DFT results

As measured, unstrained InSb (F-43m) has a highest zone-centre phonon of 184.8 cm⁻¹.
Q: What does PBEsol give for zinc-blende InSb in F-43m ((001) plane strained biaxially by +3%) (remark: without LO-TO splitting)?
A: The highest Γ-point phonon frequency is 170 cm⁻¹.